First-principles data

At the vdW-DF-cx level, Mg5O7Zn2 (Immm) shows a volume of 9.7 Å³/atom.

At the DFT (PBE) level, Cd3Zn5S5Se3 (Cm) (+0.8% uniaxial strain along [010]) shows a volume of 23.6 Å³/atom.

At the BLYP level, IrPd2Au3 (C2/m) (-1.6% biaxial strain in the (100) plane) shows a volume of 17.6 Å³/atom.

According to PET-OMat-S (machine-learned potential), L10 CuNi (P4/mmm) (-1% strain applied along the [110] axis) has a volume of 11.2 Å³/atom.

At the DFT (PBE) level, In2Sn (Fm-3m) shows a volume of 32.0 Å³/atom.

According to LAK, MgH2 (Imma) (started as C2/m) has a volume of 16.4 Å³/atom. In experiments on MgH2 (P42/mnm), the volume is 10.27 Å³/atom (diffraction).

According to DFT (PBE), AgMo2Pt (Pmm2) has a volume of 15.8 Å³/atom.

At the DFT (PBEsol) level, CdS4Y2 thiospinel (at p = 1 GPa) shows a volume of 24.3 Å³/atom.

At the DFT (PBE) level, cubic lead titanate shows a volume of 12.6 Å³/atom. Experiment gives PbTiO3 (P4mm) a volume of 12.62 Å³/atom (298 K, diffraction).

According to DFT (PBEsol), AlBN2 (P3m1) has a volume of 8.2 Å³/atom.

At the DFT (PBE) level, Hf2Si8Ti3W3 (Pmm2) shows a volume of 15.7 Å³/atom.

According to PET-OMat-S (machine-learned potential), HgMg5S6 (P3m1) has a volume of 23.7 Å³/atom.

According to DFT (LDA), Nb3Si4Zr (Pm) has a volume of 15.4 Å³/atom.

According to DFT (PBE), Al3InN4 (P-43m) (P-42m-ordered) has a volume of 11.8 Å³/atom.

According to DFT (PBEsol), LuYOsMg (F-43m) (+0.8% uniaxial strain along [110]) has a volume of 20.7 Å³/atom.

At the DFT (r2SCAN) level, Sc3BAlN5 (Cm) shows a volume of 10.5 Å³/atom.

At the r2SCAN+rVV10 level, AsBGaP (R3m) shows a volume of 16.8 Å³/atom.

According to DFT (PBE), ScTaO4 (scandium tantalate) (P-4m2) (at p = 1.5 GPa) has a volume of 10.6 Å³/atom.

According to PET-OMat-S (machine-learned potential), BiO6Sr2Ta (Pmm2) (at p = 6 GPa) has a volume of 16.0 Å³/atom.

At the PBE+D3(BJ) level, MoS2Se6W3 (P3m1) (biaxially strained by -1.6% in the (0001) plane) shows a volume of 18.7 Å³/atom.

According to r2SCAN+rVV10, Al2BaO6Pb (P4/mmm) has a volume of 11.0 Å³/atom.

At the PBE+D3(BJ) level, HfCl4 (hafnium tetrachloride) (P2/c) shows a volume of 27.3 Å³/atom. When it is measured, the volume is 27.35 Å³/atom (diffraction).

According to DFT (PBE), BiNa6O8Sb (P2) has a volume of 13.4 Å³/atom.

According to DFT (r2SCAN), Sc2O2Te (I4/mmm) has a volume of 16.3 Å³/atom.

According to PBEsol+D3(BJ), Al3AsP2 (P3m1) has a volume of 20.8 Å³/atom.

According to DFT (PBE), Na2KS3 (Amm2) has a volume of 25.8 Å³/atom.

According to DFT (PBE), CSi7 (R3) (biaxially strained by +0.8% in the (0001) plane) has a volume of 16.4 Å³/atom.

According to PET-OMAD-S (machine-learned potential), cubic perovskite NbO3Sr (Pm-3m) (-0.5% strain applied along the [110] axis) has a volume of 13.0 Å³/atom. Experimentally, unstrained NbO3Sr (Pnma) has a volume of 13.07 Å³/atom (diffraction).

At the PET-OMat-S+D3(BJ) (machine-learned potential) level, Cu2S2Se2W (Fmm2) (+0.8% strain applied along the [010] axis) shows a volume of 21.5 Å³/atom.

According to DFT (PBE), GeN8Si4Sn (Pm) (biaxially strained by +3% in the (001) plane) has a volume of 12.3 Å³/atom.

At the PET-OMat-S (machine-learned potential) level, HgNa4Sb2 (R-3m) shows a volume of 34.6 Å³/atom.

At the EAM (force field) level, MoCo (R-3m) (remark: not the ground state) shows a volume of 14.0 Å³/atom.